DFT results

Zn4SbP3Cl4 [Cm] was studied in r2SCAN+D3(BJ), where its calculated density equals 3.724 g/cc, its mean NN distance equals 2.297 Å, its unit-cell parameter a equals 8.422 Å, its unit cell dimension b equals 7.189 Å, its unit-cell parameter c equals 9.346 Å and its lattice parameter β (conventional cell) equals 103.0 °.

Within r2SCANh, Ga3AlTeSe3 [P3m1] is found to have a calculated E_g of 1.53 eV.

GaB4As3PSb [No. 1] (under 3 GPa) was studied in r²SCAN, where its volume per atom equals 15.3 A^3/atom.

Within PET-OMat-S (machine-learned potential), TiNbCo2Cu [No. 40] is found to have a Hill shear modulus of 52.55 GPa, a modulus of elasticity (Hill average) of 142.6 GPa, a Γ-point frequency of the computational cell's topmost phonon branch of 288.6 cm-1, a ΔE relative to the Pmc21 configuration of -3.444 meV atom⁻¹, a ν_VRH of 0.357 and a longitudinal sound velocity v_l (polycrystalline) of 5.511 km s⁻¹.

Sr4Sn3O10 [No. 139] (+2.4% biaxial strain in (100), no Poisson relaxation) was studied in PBEsol (remark: doubtful: two programs disagree under PBEsol), where its strain-induced change in total energy equals 15.36 meV atom⁻¹.

LaLu2Co2B2O3 [I4/mmm] (on the lattice of LaY2Co2B2O3) was studied in r²SCAN, where its mean NN distance equals 2.064 Å and its average Lu-site bond length (13 nearest neighbors) equals 2.703 Å.

Sc2CI2 [No. 166] (initial symmetry C2/m) was studied in RPA@r2SCAN, where its energy relative to the P-3m1 phase equals -5.02 meV atom⁻¹.

Within r²SCAN, CuAl [No. 63] is found to have a volume per atom of 13.3 A^3/atom. Experiment gives CuAl (C2/m) a volume of 14.03 Å³/atom (diffraction).

Within PBEsol, CoAuCuBi3 [No. 164] (-0.8% isotropic strain within the (11-20) plane) is found to have a density of states within about 0.4 eV of the Fermi energy of 0.651 states/eV per atom, a strain-induced change in total energy of 1.110 meV atom⁻¹ and a mean biaxial stress (tension positive) of -0.972 GPa.

Within PET-OMat-S (machine-learned potential), H4MnSb3NS6 [No. 146] is found to have a Hill shear modulus of 6.09 GPa, a modulus of elasticity (Hill average) of 16.41 GPa, an elastic tensor component C11 of 40.52 GPa, an elastic tensor component C12 of 18.11 GPa, an elastic tensor component C13 of 8.52 GPa and an elastic tensor component C33 of 21.72 GPa.

LiAl2 [No. 225] was studied in PBEsol, where its formation energy equals 0.22 eV atom⁻¹.

Within EAM (force field), Co3Pt2Cu [No. 12] is found to have a volume per atom of 12.2 A^3/atom.

Zr5Al2B3 [R-3m] was studied in PET-OMat-S (machine-learned potential), where its elastic tensor component C44 equals 63.50 GPa, its ν_VRH equals 0.283, its longitudinal sound velocity v_l (polycrystalline) equals 5.747 km s⁻¹, its transverse wave speed c_T in a polycrystalline solid equals 3.161 km s⁻¹ and its Debye temperature derived from elastic moduli equals 401.1 K.

Within PBEsol, BaNiPb3 [No. 107] is found to have a volume per atom of 27.3 A^3/atom.

Within PBEsol, TiNb4 [No. 12] is found to have a volume per atom of 17.3 A^3/atom.

Within MVS, MgAt2 [P-3m1] is found to have a CBM effective mass of 0.46 m₀.

Within rev-vdW-DF2, InSb4Se7 [No. 164] is found to have a calculated E_g of 0.00 eV.

CaRu2BGe2 [P4/mmm] was studied in r²SCAN, where its formation energy equals -0.49 eV atom⁻¹.

Within PET-OMAD-S (machine-learned potential), Lu3CP [Cmcm] is found to have a Hill shear modulus of 56.07 GPa, a modulus of elasticity (Hill average) of 139.7 GPa, a ν_VRH of 0.245, a longitudinal sound velocity v_l (polycrystalline) of 4.031 km s⁻¹, a transverse wave speed c_T in a polycrystalline solid of 2.342 km s⁻¹ and a Debye temperature derived from elastic moduli of 292.8 K.

Within PBEsol+DMFT, Ti3MoSe6 [No. 148] (lattice parameters set to Zr3MoSe6 values) is found to have a largest long-lived d-shell local moment in the paramagnetic state of 1.866 μ_B and a maximum instantaneous local moment of a d shell of 2.385 μ_B.

NbCrMo6 [P4/mmm] was studied in PET-OMat-S (machine-learned potential), where its Hill shear modulus equals 97.97 GPa, its modulus of elasticity (Hill average) equals 257.8 GPa, its elastic tensor component C11 equals 357.0 GPa, its elastic tensor component C12 equals 193.4 GPa, its elastic tensor component C13 equals 149.2 GPa and its elastic tensor component C33 equals 403.4 GPa.

Sc3Co2Zn [No. 123] (FM spin arrangement) was studied in PBEsol (remark: doubtful), where its total magnetic moment per atom equals 0.06 Bohr magnetons per atom.

BaCdCu2P2 [No. 164] was studied in r²SCAN, where its volume per atom equals 19.5 A^3/atom.

Sr2ZnO2I2 [C2/m] was studied in MACE-MPA-0 (machine-learned potential), where its frequency of the lowest Γ-point optical mode (negative values denote imaginary frequencies) equals 52.30 cm-1.